formula; symmetry; experiment; method; volume [Å³ per atom]
strontium peroxide; Cmcm, #63; SrO2 (I4/mmm): volume = 13.76 Å³/atom (diffraction); r²SCAN+D3(BJ); 17.1